Simulation summary

## RbGdFeO3 in P21/m
r²SCAN+U results
mean atomic volume: 17.8 Å³ per atom

## monoclinic Ag₂PbSnF₈ in P2/m, no. 10
r²SCAN results
mean atomic volume: 15.2 Å³ per atom

## Cu2S in P43212
r²SCAN results
mean atomic volume: 14.6 Å³ per atom
expt.: volume 15.02 Å³/atom (diffraction)

## monoclinic Zr₂Ni₆Cu in C2/m, no. 12
r²SCAN results
mean atomic volume: 12.8 Å³ per atom